Simulation summary

We ran vdW-DF2 on AgAu$_2$CuIn$_2$ (P3m1) (lattice fixed to that of NiAu$_2$CuIn$_2$) and found that its mean density of states in a window of roughly ±0.2 eV centred on E$_F$ is 0.232 states/eV per atom.
When LuNiP$_2$ (P4/nmm) is calculated with hybrid DFT (HSE06), the theoretical E$_g$ is 0.00 eV.
We ran r²SCAN-L on CrB-type ZrSi (uniaxial strain ε = +1.5% along [100]) and found that its V/N is 17.7 Å³ per atom. Measurements on unstrained ZrSi (Cmcm) find a volume of 17.49 Å³/atom (diffraction).
We ran DFT (LDA) on KMnAs (P4/nmm) (on the lattice of BaMnAs) and found that its mean density of states in a window of roughly ±0.2 eV centred on E$_F$ is 0.760 states/eV per atom, its spin polarisation near the Fermi level is -33.96 % and its largest local spin magnetic moment μ$_{spin}$ is 1.912 Bohr magnetons. When unstrained KMnAs (P4/nmm) is measured, the ordered moment is 4.03 μB (for Mn, at 14 K, by neutron diffraction).